How well do first-principles methods describe Na2Mn2Si2O7 (P21/c)?

Volume: experiment: 12.86 Å³/atom (diffraction) | calculated: r2SCAN+U 12.81 Å³/atom